| crystal | symmetry | system | method | remark | result | lab value |
|---|---|---|---|---|---|---|
| ZrHf₂S₆ | - | neutral Hf vacancy (VHf) in a sheet, supercell size: 36 atoms | PBE | doubtful: the cell's symmetry or starting geometry may have kept it from a lower structure | WF 6.57 eV | - |
| Ba4ZrSn3P4Cl4 | - | sheet | SevenNet-l3i5 (machine-learned potential) | - | E_f -1.17 eV per atom | - |
| L10 NiFe | P4/mmm | - | EAM (force field) | - | average volume per atom 10.3 Å³/atom | volume 11.49 Å³/atom (diffraction) |
| bcc Fe | - | (111)-oriented surface, 9.8-Å-thick slab | EAM (force field) | - | γ_surf 2.00 J m⁻² | Fe (Im-3m): mean surface energy 1.95 J/m² (in ultra high vacuum or helium) |
| TiZr₃S₈ | - | nanosheet | r2SCAN | - | E_vac − E_CBM 5.52 eV | - |
| galena (PbS) | - | neutral S self-interstitial (Sᵢ), supercell size: 32 atoms, chemical potential limit: S-rich | r2SCAN | doubtful: it includes the strain energy of another functional's geometry | formation energy E_f 2.36 eV | - |
| GaAlIn₆P₂Sb₆ | Imm2 | - | PET-MAD-S 1.6+D3(BJ) (machine-learned potential) | - | K0 50 GPa | - |
| WPI | P63mc | sheet, 2 layers | PBE+D3(BJ) | - | cleavage energy 1.42 J m⁻² | - |
| Hf2ZrC2N | C2/m | - | r2SCAN | - | average distance between N and its 6 nearest neighbours 2.317 Å; average distance between C and its 6 nearest neighbours 2.307 Å | - |
| Zr2InC MAX phase | P63/mmc | Ga substituting for In, 1 in 8 | r2SCAN | - | unit cell dimension a 3.358 Å; unit-cell edge length c 14.95 Å; average of the 12 shortest interatomic distances from the doping site 3.242 Å; ΔV/V (per-atom volumes) -0.871 % | - |
| W2Se3Te | P3m1 | neutral Te-on-W antisite (next to 3 Se and 3 Te), 24-atom cell, from the pure elements | PBEsol | doubtful: it includes the strain energy of another functional's geometry | formation energy E_f 3.65 eV | - |
| Pb₂PF | R3̄m | - | PBE | - | E_f -0.82 eV per atom | - |
| rock-salt BaSe | Fm-3m | (110) surface, 6.9 Å film | r2SCAN | - | mean NN distance 3.254 Å; distance between the top and bottom atomic planes of the slab 4.566 Å; shortest interatomic distance 3.231 Å | - |
| MgZn3O4 | Cm | (010) surface, 4.9 Å film | SevenNet-0 (machine-learned potential) | - | γ_surf 1.03 J m⁻² | - |
| NiAs-type CrSb | P6₃/mmc | (101̄0)-oriented surface, 13.7-Å-thick slab | WC | doubtful: it includes the strain energy of another functional's geometry | γ_surf 1.15 J m⁻² | - |
| Ga₂AsBi | R3m | (112̄0)-oriented surface, 4.2-Å-thick slab | vdW-DF-cx | - | E_vac − E_CBM 3.49 eV | - |